Crystal, Symmetry, Case, Theory, Remark, Volume [Å³/atom], experiment
Al6Ga2Ru, P-62m, -, r²SCAN+SOC, -, 15.8, -
Sr2PCl, R-3m, -, optB88-vdW, -, 30.1, -
ZrP2O6F2, P-3m1, +3% biaxial strain in the (0001) plane, LDA, -, 12.8, -
BaAu2P4, Fddd, -1% biaxial strain in the (010) plane, r2SCAN, -, 23.1, "unstrained BaAu2P4 (Fddd): volume = 22.54 Å³/atom (293 K, diffraction)"
Y3InS, Pm-3m, -, LAK, -, 28.4, -
VRbSe2, I-4m2, -, HSE06, -, 29.0, -
InZr3, Pmmm, -, WC, -, 22.0, InZr3 (Pm-3m): volume = 22.18 Å³/atom (diffraction)
Al5PtMoTi, Pmm2, -, PET-OMat-S (machine-learned potential), -, 15.4, -
ZnSrAsF, P4/nmm, -, r2SCAN, -, 19.2, -
K2NiF4-type MnSr2O4, -, +1.2% biaxial strain in the (100) plane, r2SCAN, not the ground state, 13.0, unstrained MnSr2O4 (I4/mmm): volume = 12.80 Å³/atom (diffraction)
Cs2TeCl4Br2, I4/mmm, -, PBEsol, -, 33.1, -
ordered In0.2Ga0.2Al0.6P, Imm2, +0.5% biaxial strain in the (001) plane, PBEsol, -, 21.4, -
PbCdF6, R-3, -, PBEsol+D3, -, 14.7, -
In4TlBr3I2, C2/m, -, LDA, -, 34.9, -
AgAuPtTi, I-4m2, -, AM05, -, 15.6, -
Sn3RhIr2Mn3Ti3, Imm2, -, PET-OMat-S (machine-learned potential), -, 15.1, -
Zn4S3Se, Pmm2, -, LDA, -, 19.2, -
InY2LaN, P4/mmm, -, PBEsol, -, 23.2, -
CdSiSb2, I-42d, -, WC, -, 29.6, -
Pd3Mg2Sb, P-3m1, +1.2% biaxial strain in the (0001) plane, HSEsol, -, 16.4, -
ZnSiAs2, R3m, at 3 GPa, PBEsol, -, 20.7, -
ordered KLaS0.5Se1.5, P3m1, -, r2SCAN, -, 31.7, -
InTe, Immm, -, r2SCAN, -, 30.1, InTe (Fm-3m): volume = 29.22 Å³/atom (diffraction)
PtMoHf2, P4/mmm, -, r2SCAN, -, 18.0, -
Al2Ru3Ta, Cmmm, -, r²SCAN+SOC, -, 14.1, -
orthorhombic WP, -, -, PET-OMAD-S (machine-learned potential), -, 14.3, volume = 14.39 Å³/atom (diffraction)
Ir3Na3Se5S, Cm, -, PET-OMAD-S (machine-learned potential), -, 19.7, -
Cu2RhIr, P4mm, -, PBEsol, -, 12.7, -
PtCs2Cl2Br2, Pmm2, -, rev-vdW-DF2, -, 39.0, -
L12 ZrAl3, Pm-3m, at 6 GPa, LDA, -, 15.8, ZrAl3 (I4/mmm) at ambient pressure: volume = 17.34 Å³/atom (diffraction)
Sc2AgAsSe2, I-4m2, -, revTPSS, -, 27.7, -
AuAgCo2Ca2Ge4, C222, -, PET-OMat-S (machine-learned potential), not the ground state, 18.8, -